| formula | space group | case | theory | remark | result | measured |
|---|---|---|---|---|---|---|
| LuCuGa | P63/mmc | - | DFT-HSE06 | - | elastic constant C33 109.7 GPa; elastic constant C44 56.65 GPa; Poisson's ratio (Hill average) 0.228; longitudinal speed of sound in a polycrystal 4.184 km/s; transverse speed of sound in a polycrystal 2.484 km/s; elastic Debye temperature 309.8 K | - |
| CrB-type YSi | Cmcm, #63 | +0.8% uniaxial strain along [100] | DFT-HSE06 | - | volume 22 Å³ per atom | - |
| TaO2F | Imma | - | mBEEF | - | volume 15 Å³ per atom | - |
| Cd3In2GaP3Se3 | Cm | at 1 GPa | DFT-HSE06 | - | calculated smallest direct gap 1.494 eV | - |
| Cu2ZnCdV2O8 | C2/m, #12 | +1.5% biaxial strain in the (001) plane | DD-RSH-CAM | - | calculated band gap 3.7 eV | - |
| BeCdSe2 | Pmc21 | - | PET-OMat-S (machine-learned potential) | - | lowest optical phonon at the zone centre (negative if imaginary) 44.21 cm⁻¹ | - |
| CGe8Si3 | P3m1, #156 | - | DFT-PBEsol | without LO-TO splitting | highest zone-center phonon frequency 615 cm⁻¹ | - |
| IrB | P-6m2, #187 | - | DFT-PBEsol | - | volume 11 Å³ per atom | - |
| Hf2VMo2 | R-3m, #166 | +3.6% uniaxial strain along [11-20] | DFT-HSE06 | - | density of states within about 0.2 eV of the Fermi level 0.723 states/eV per atom; energy relative to the unstrained cell 6.331 meV/atom; uniaxial stress, positive in tension 3.027 GPa | - |
| Cs2NiPdCoS4 | C2/m, #12 | - | r2SCAN+rVV10 | - | net magnetic moment 0.1 μB per atom | - |
| Bi2SSe2 | R-3m, #166 | - | rVV10 | - | formation energy -0.4 eV per atom | - |
| Ge3As4 | Fd-3m, #227 | - | mTASK | - | density of states within about 0.4 eV of the Fermi level 0.469 states/eV per atom | - |
| CsScSTe | R3m, #160 | - | DFT-PBEsol | - | formation energy -1.5 eV per atom | - |
| rock-salt HfN | Fm-3m | -2.4% uniaxial strain along [111] | LAK | - | volume 12 Å³ per atom | unstrained HfN (Fm-3m): volume = 11.53 Å³/atom (diffraction) |
| NaAsSe2 | R3m, #160 | - | DFT-PBEsol | - | elastic constant C13 23.78 GPa; elastic constant C33 76.58 GPa; elastic constant C44 16.00 GPa; Poisson's ratio (Hill average) 0.281; longitudinal speed of sound in a polycrystal 4.038 km/s; transverse speed of sound in a polycrystal 2.228 km/s | - |
| CrS | P63/mmc, #194 | - | LDA (VWN) | not the ground state | density of states within about 0.2 eV of the Fermi level 0.752 states/eV per atom; spin polarisation near the Fermi level 39.41 %; largest spin moment on one atom 3.235 μB | CrS (C2/c): ordered moment = 3.4 μB (for Cr, 77 K) |
| AuSiAs | R3m, #160 | +1.5% uniaxial strain along [11-20] | DFT-PBEsol | without LO-TO splitting | highest zone-center phonon frequency 481 cm⁻¹ | - |
| Zn3Zr2TiN6 | C2/m, #12 | - | HSEsol+SOC | - | mean electron effective mass 0.58 electron masses | - |
| Cs2GeCl5I | I4mm, #107 | - | DFT-PBEsol | - | volume 32 Å³ per atom | - |
| RbK4CuO2Te | P4/mmm | - | DFT-PBEsol | doubtful | static dielectric constant 8 | - |
| ZrWN2 | P-6, #174 | - | SCAN+rVV10 | doubtful: it includes the strain energy of another functional's geometry | formation energy -1.2 eV per atom | - |
| V6RhSi | Pm-3, #200 | - | DFT-HSE06 | - | bulk modulus 231 GPa | - |
| D03 Fe3Ga | - | +6.75% shear strain between [001] and [110] | DFT-PBEsol | without LO-TO splitting | highest zone-center phonon frequency 322 cm⁻¹ | - |
| TiAlGe | P-62m, #189 | on the lattice of ScAlGe | PBEsol+DMFT | - | calculated band gap 0.0 eV | - |
| GeCu2O4 | Fddd, #70 | +2% biaxial strain in the (110) plane | DFT-r2SCAN | without LO-TO splitting | highest zone-center phonon frequency 772 cm⁻¹ | - |
| Zn3GaAlS6 | R3m, #160 | - | r2SCAN+D3(BJ)-ATM | - | formation energy -1.0 eV per atom | - |
| Hf3TiCN3 | P4mm, #99 | - | DFT-PBEsol | without LO-TO splitting | highest zone-center phonon frequency 625 cm⁻¹ | - |
| In2GaAs2Sb | Cm, #8 | - | DFT-r2SCAN | - | calculated band gap 0.0 eV | - |
| SrGaAs | P3m1 | - | DFT-PBEsol | - | shear modulus (Hill average) 23.92 GPa; Young's modulus (Hill average) 61.06 GPa; elastic constant C11 84.09 GPa; elastic constant C12 28.99 GPa; elastic constant C13 33.76 GPa | - |
| GaBNP | Pmc21, #26 | -1.2% uniaxial strain along [100] | DFT-HSE06 | - | calculated band gap 1.3 eV | - |
| W2Ni | I4/mcm | - | AM05 | - | formation energy 0.1 eV per atom | - |
| Na | Im-3m, #229 | -1.5% biaxial strain in the (111) plane | DFT-r2SCAN | - | density of states within about 0.2 eV of the Fermi level 0.439 states/eV per atom; mean Fermi velocity 11.23 10⁵ m/s; Drude plasma energy (mean over directions) 6.157 eV; Drude plasma energy (in the basal plane) 6.162 eV; Drude plasma energy (along c) 6.148 eV; resistivity times mean free path, ρλ (mean over directions) 14.14 10⁻¹⁶ Ω m² | unstrained Na (Im-3m): plasma energy = 5.7 eV (Drude fit to optical data), plasma energy = 5.7 eV (by fitting optical data) |